First-principles data

Task: estimate the PBE result for BaF4Fe (Cmc2_1, no. 36) (spins ferromagnetic).
Answer: heat of formation -2.87 eV per atom

Q: What does PBE+D3(BJ) give for AlLuO3 (P3m1, no. 156)?
A: The heat of formation is -3.20 eV per atom.

Q: What does PBE give for In2ClBr (P4/mmm)?
A: The heat of formation is -0.75 eV per atom.

Task: estimate the r2SCAN+D3(BJ) result for BiTeCl (P63mc).
Answer: heat of formation -0.71 eV per atom
In experiments on it, the formation enthalpy is -165 kJ/mol (give or take 0.023, at 298 K, from vapour pressures).

Task: estimate the TPSS result for HfO6RuSn2 (C2/m, no. 12) (remark: doubtful: it includes the strain energy of another functional's geometry).
Answer: heat of formation -1.76 eV per atom

Task: estimate the revTPSS result for 15R-ZnS (R3m) (remark: doubtful: it includes the strain energy of another functional's geometry).
Answer: heat of formation -0.73 eV per atom
As measured, ZnS (phase not stated) has a formation enthalpy of -205.6 kJ/mol (298 K).

Task: estimate the PBEsol result for BiSbS3 (Immm).
Answer: heat of formation -0.05 eV per atom

Q: What does PBE give for MgCuSSe (Pmm2)?
A: The heat of formation is -0.65 eV per atom.

Task: estimate the PBE result for Bi5K6Ni (Pmmn, no. 59).
Answer: heat of formation -0.28 eV per atom

Q: What does PBEsol give for PdPtGeSi (Pm)?
A: The heat of formation is -0.59 eV per atom.

Task: estimate the r2SCAN+rVV10 result for LaBiGa2O6 (I-42m).
Answer: heat of formation -2.35 eV per atom

Task: estimate the SevenNet-0 (machine-learned potential) result for Ba2O6SnTa (P4/mmm, no. 123).
Answer: heat of formation -2.59 eV per atom